Compound, Symmetry, Theory, Result, measured
spinel MnFe2O4, Fd-3m, vdW-DF3-opt2, Mn spin moment 2.93 Bohr magnetons; Fe spin moment 3.54 Bohr magnetons, "ordered moment 4.6 μB (spinel, for Mn, 4.2 K, tetrahedral A site, neutron diffraction), ordered moment 4.6 μB (spinel, for Fe, 4.2 K, octahedral B site, neutron diffraction)"
L10 NbIr, -, r2SCAN+D3, bulk modulus B0 285 GPa, bulk modulus 301 GPa (CuAu type)
spinel CuV₂S₄, -, B3LYP, magnetic moment 0.4 Bohr magnetons per atom, -
Co2TiGa, Fm-3m, BEEF-vdW, lattice parameter a 5.855 angstrom, a = 5.85 Å